Calculated properties

Q: What does PET-MAD-S 1.6 (machine-learned potential) give for HfVB₂ (Pmc2₁, No. 26) (remark: without LO-TO splitting)?
A: The highest-frequency Γ mode without LO–TO splitting is 737 cm^-1.

Q: What does PET-OMat-S (machine-learned potential) give for molybdenum(IV) telluride (Pa3̄, No. 205)?
A: The longitudinal acoustic velocity (polycrystalline average) is 3.800 km/s, the polycrystalline transverse sound velocity is 1.890 km/s and the Debye temperature derived from elastic moduli is 214.6 K.

Q: What does PBE+D3(BJ) give for SiSSe (P3m1, No. 156)?
A: The theoretical density is 3.993 g/cm³, the average distance from each atom to its closest neighbor is 2.371 Å, the lattice parameter a is 3.371 Å, the c is 5.878 Å and the ⟨dNN⟩ (Si site, 6-fold coordination) is 2.386 Å.
In experiments on SiSSe (phase not stated), the density is 2.63 g/cm³ (orthorhombic, shock-synthesised).

Task: estimate the GGA-PBE result for W₃GeSi₅ (Fmm2, No. 42) (-1% uniaxial strain along [001]) (remark: doubtful).
Answer: mean density of states in a window of roughly ±0.2 eV centred on EF 0.097 states/eV per atom

Task: estimate the r²SCAN result for Ni₃Ag₃Bi₂ (Pm, No. 6).
Answer: mean density of states in a window of roughly ±0.2 eV centred on EF 0.527 states/eV per atom

Task: estimate the HSE06@PBE result for MgSn₃O₄ (P4mm, No. 99).
Answer: calculated band-gap energy 1.88 eV

Q: What does GGA-PBEsol give for GeSc2Te4 (Cccm)?
A: The ΔHf is -0.80 eV atom⁻¹.

Q: What does rigid-ion Morse (force field) give for a nanosheet of zinc monoxide (+3% biaxial strain in its plane)?
A: The strain energy Es is 34.55 meV/atom and the mean in-plane 2D stress (positive = tensile) is 4.231 N/m.

Q: What does LDA give for PtPdNi₂ (P4mm, No. 99)?
A: The magnetic moment per atom is 0.47 Bohr magnetons per atom.

Q: What does r²SCAN+rVV10 give for ordered KTa₀.₅Nb₀.₅O₃ (C2, No. 5)?
A: The ΔHf is -2.81 eV atom⁻¹.

Task: estimate the EAM (force field) result for CoNiCu₂ (Pmm2, No. 25) (+2% uniaxial strain along [100]).
Answer: strain energy Es 2.282 meV/atom and uniaxial stress (tension positive) 2.998 GPa

Q: What does WC give for fluorite-type tin(IV) oxide (Fm3̄m, No. 225)?
A: The average volume per atom is 11.3 Å³/atom.
Measurements on SnO2 (P42/mnm) find a volume of 11.92 Å³/atom (diffraction).

Q: What does PET-OMat-S (machine-learned potential) give for AuLi₂AsS₄ (P4̄2m, No. 111) (remark: without LO-TO splitting)?
A: The highest-frequency Γ mode without LO–TO splitting is 364 cm^-1.

Q: What does GGA-PBE give for Ge₅Sn₇ (P3m1, No. 156) (remark: doubtful)?
A: The longitudinal acoustic velocity (polycrystalline average) is 3.786 km/s, the polycrystalline transverse sound velocity is 2.166 km/s and the Debye temperature derived from elastic moduli is 227.5 K.

Task: estimate the rigid-ion Morse (force field) result for BaSrZrSnO₆ (P4₂/mmc, No. 131).
Answer: average volume per atom 14.2 Å³/atom

Task: estimate the LDA result for AlGa3O6 (R3) (+3% biaxial strain in the (0001) plane).
Answer: average volume per atom 9.6 Å³/atom